Calculated properties

Ba2CdAs2 (space group Cmc21, No. 36) | r²SCAN | average volume per atom 32.9 Å³ per atom; vs experiment: volume = 32.18 Å³/atom (150 K, diffraction)
ferroelectric orthorhombic hafnia | PET-OMAD-S+D3(BJ) (machine-learned potential) | average volume per atom 10.8 Å³ per atom; vs experiment: HfO2 (P21/c): volume = 11.53 Å³/atom (diffraction)